Simulation summary

Experimentally, GeTe (Fm-3m) has a volume of 27.16 Å³/atom (diffraction). We ran r²SCAN+D4 on β-germanium telluride and found that its V/N is 26 Å³/atom.
We ran r²SCAN+rVV10 on KNaAgBi (P4/nmm) and found that its V/N is 27 Å³/atom.
As measured, NaAlGe (P4/nmm) has a volume of 21.46 Å³/atom (diffraction). When NaAlGe (P4/nmm) is calculated with r²SCAN+rVV10, the V/N is 21 Å³/atom.
In experiments on SrIn2P2 (P63/mmc), the volume is 25.86 Å³/atom (90 K, diffraction). When SrIn₂P₂ (P6₃/mmc) is calculated with DFT (r2SCAN), the V/N is 26 Å³/atom.
We ran DFT (r2SCAN) on LaBN (Cmcm) and found that its V/N is 14 Å³/atom.
Experiment gives PdGa (P213) a volume of 14.68 Å³/atom (295 K, diffraction). We ran DFT (r2SCAN) on PdGa (P213) and found that its V/N is 15 Å³/atom.
We ran DFT (r2SCAN) on Pt2HgBi (P-6m2) and found that its V/N is 22 Å³/atom.
We ran DFT (r2SCAN) on Bi₂WSiO₈ (I4̄) and found that its V/N is 13 Å³/atom.
When NaSrN (P4/nmm) is calculated with rev-vdW-DF2, the V/N is 17 Å³/atom.
We ran DFT (r2SCAN) on ScRh₂Sb (I4/mmm) and found that its V/N is 16 Å³/atom.
When NaPdH (P4/mmm) is calculated with DFT (r2SCAN), the V/N is 14 Å³/atom.
Experiment gives CdS (F-43m) a volume of 24.81 Å³/atom (diffraction). We ran HSE06+D3 on CdS (P63/mmc) and found that its V/N is 23 Å³/atom.
We ran DFT (r2SCAN) on Sr₂Ga₂S (R3̄m) and found that its V/N is 26 Å³/atom.
When SrBeBiH (P3m1) is calculated with r²SCAN+rVV10, the V/N is 20 Å³/atom.
When BaPbF6 (R-3m) is measured, the volume is 15.08 Å³/atom (diffraction). When barium hexafluoroplumbate (P1) is calculated with r²SCAN+rVV10, the V/N is 15 Å³/atom.
We ran DFT (r2SCAN) on ordered Cs₀.₅Li₂.₅Sb (R3̄m) and found that its V/N is 24 Å³/atom.
When BaNiSi (Pnma) is calculated with r²SCAN+rVV10, the V/N is 24 Å³/atom.
When Cs₃YSb₂O₆ (P3̄m1) is calculated with r²SCAN+rVV10, the V/N is 22 Å³/atom.
We ran DFT (r2SCAN) on Hf₃Zr₃CoIn₂ (P6̄2m) and found that its V/N is 21 Å³/atom.
We ran r²SCAN+rVV10 on V2Mo2O11 (C2) and found that its V/N is 13 Å³/atom.
When CaTl₂P₂ (P6₃/mmc) is calculated with DFT (r2SCAN), the V/N is 26 Å³/atom.
When KTlWO₄ (P1̄) is calculated with r²SCAN+rVV10, the V/N is 18 Å³/atom.
We ran r²SCAN+rVV10 on CsBeCl₃ (Amm2) and found that its V/N is 25 Å³/atom.
When SbBO4 (I-4) is calculated with r²SCAN+rVV10, the V/N is 13 Å³/atom.
We ran DFT (LDA) on Ta₄NiSi (P4/nbm) and found that its V/N is 15 Å³/atom.
We ran optB86b-vdW on KNb(BO₃)₂ (R3̄) and found that its V/N is 12 Å³/atom.
In the lab, RbLiS (P4/nmm) shows a volume of 23.67 Å³/atom (diffraction). We ran DFT (r2SCAN) on RbLiS (P4/nmm) and found that its V/N is 24 Å³/atom.
When La3GaN (Imma) is calculated with DFT (r2SCAN), the V/N is 26 Å³/atom.
When Li₂HgAl (F4̄3m) is calculated with DFT (r2SCAN), the V/N is 16 Å³/atom.
We ran DFT (r2SCAN) on K₄BaP₂Se (I4/mcm) and found that its V/N is 32 Å³/atom.
When Ge23Si4 (Fd-3m) is calculated with r²SCAN+rVV10, the V/N is 22 Å³/atom.
When LiN (Immm) is calculated with DFT (r2SCAN), the V/N is 9 Å³/atom.